compound, symmetry, case, functional, remark, result, expt.
ZnHg2O3, Cmc2_1, "neutral point defect V_Zn, 36-atom cell", LDA, "doubtful: the moment doesn't fit the electron count, so bands are partly filled on this k-mesh", total magnetization of the cell 0.737 μB; maximum site-projected spin moment 0.149 μB, -
PdNa2Se2, Cmc2_1, "point defect Cl_Se (site 2 of 2), 12.5% Cl", r2SCAN, doubtful, total magnetization of the cell 0.333 μB; maximum site-projected spin moment 0.108 μB, -
Al2SrTe4, Cccm, "point defect Ge_Al, 1 in 8", r2SCAN, -, substitution energy E_sub 1.80 eV, -
TiAgScSeS3, C2/m, -, PET-OMAD-S (machine-learned potential), -, Hill shear modulus 20.87 GPa; VRH Young's modulus 57.24 GPa; highest zone-center phonon frequency of the computed cell 360.5 cm-1; mixing energy relative to ScAgTiS4 and ScAgTiSe4 in the Imma structure 7.165 meV atom⁻¹; Voigt-Reuss-Hill Poisson ratio ν_VRH 0.371; longitudinal sound speed in the polycrystalline material 4.841 km/s, -
Al2Mo2Ti(100) surface, P4/mbm, 13.5 Å film, PBEsol, -, electron work function 4.33 eV, -
Sc2SiTe, R-3m, "point defect As_Si, 1 in 7", r²SCAN+D3(BJ), -, substitution energy E_sub -2.13 eV, -
CoSrTeO5(010) surface, C2/c, 9.4 Å film, HSE06, -, maximum site-projected spin moment 2.601 μB, -
MoNb2Se6, C2/m, "two-dimensional crystal, 1 layer", v2-sregTM, -, mean density of states in a window of roughly ±0.2 eV centred on EF 0.339 states/eV per atom, -
Ru3Sr2O8, C2/m, -, HSE06, -, net magnetization 0.46 μ_B/atom, -
CrSrO4(001) surface, I4_1/a, 12.3 Å film, HSE06, -, calculated VBM–CBM gap 3.98 eV, "CrSrO4 (P21/c): optical gap 2.45 eV (taken as an indirect gap, at an unstated temperature, by optical absorption, on a single crystal)"
Al3PAsSb(110) surface, C222_1, 11.0 Å film, r²SCAN+D3(BJ), -, ionisation energy 4.46 eV, -
HZn2BO4, P2_1, "point defect Fe_Zn (site 2 of 2), 1 in 8", r2SCAN, -, total magnetization of the cell 4 μB; maximum site-projected spin moment 3.397 μB, -
PdPt6Ir, P4/mmm, "neutral point defect V_Pd, 32-atom cell", GAM, -, mean density of states in a window of roughly ±0.4 eV centred on EF 1.544 states/eV per atom, -
AgErTe2(100) surface, P-42_1m, 3.5 Å film, PBEsol, -, net magnetization 0.63 μ_B/atom, -
LiLa2TaO6, R-3, "(11-20) surface, 11.3 Å film", HISS+SOC, "doubtful: the cells may differ in a second way, such as a distortion that only some of them made, so their differences needn't come from the stated change", CBM depth below vacuum 2.11 eV, -
Sn2CdO2Br2, C2/m, "two-dimensional crystal, 2 layers", LDA, -, CBM depth below vacuum 4.07 eV, -
CuPt6Fe, Fm-3m, -, PBEsol+DMFT, not the ground state, max. long-lived d moment (PM state) 2.941 μB; largest instantaneous d-electron local moment 3.095 μB, -
SnCu3(10-10) surface, P6_3/mmc, 9.5 Å film, HISS, -, calculated VBM–CBM gap 0.00 eV, "bulk SnCu3 (Cmcm): band gap 0 eV (metallic, no gap)"
orthorhombic TiGdO3(100) surface, -, 5.6 Å film, r2SCAN, doubtful: it includes the strain energy of another functional's geometry, surface formation energy 1.26 J m⁻², -
Zn9Mg2Ca, C2/m, -, HSE06, -, mean density of states in a window of roughly ±0.4 eV centred on EF 0.253 states/eV per atom, -
SnSSe, C2/m, "two-dimensional crystal, 2 layers", r²SCAN+D3(BJ)-ATM, -, cleaving energy 0.24 J m⁻², -
ZrHf3S5Te3, Pm, "neutral point defect V_S (site 1 of 5), 24-atom cell", r²SCAN+D3(BJ), -, average outward displacement of the defect's nearest neighbors -0.002 Å; largest atomic shift in the host crystal 0.046 Å, -
ZrTl2Br6(110) surface, C2/m, 11.9 Å film, HSE06, "doubtful: the cells may differ in a second way, such as a distortion that only some of them made, so their differences needn't come from the stated change", CBM depth below vacuum 3.69 eV, -
WYO4(010) surface, C2/c, 16.4 Å film, LDA, doubtful: it includes the strain energy of another functional's geometry, surface formation energy 1.18 J m⁻², -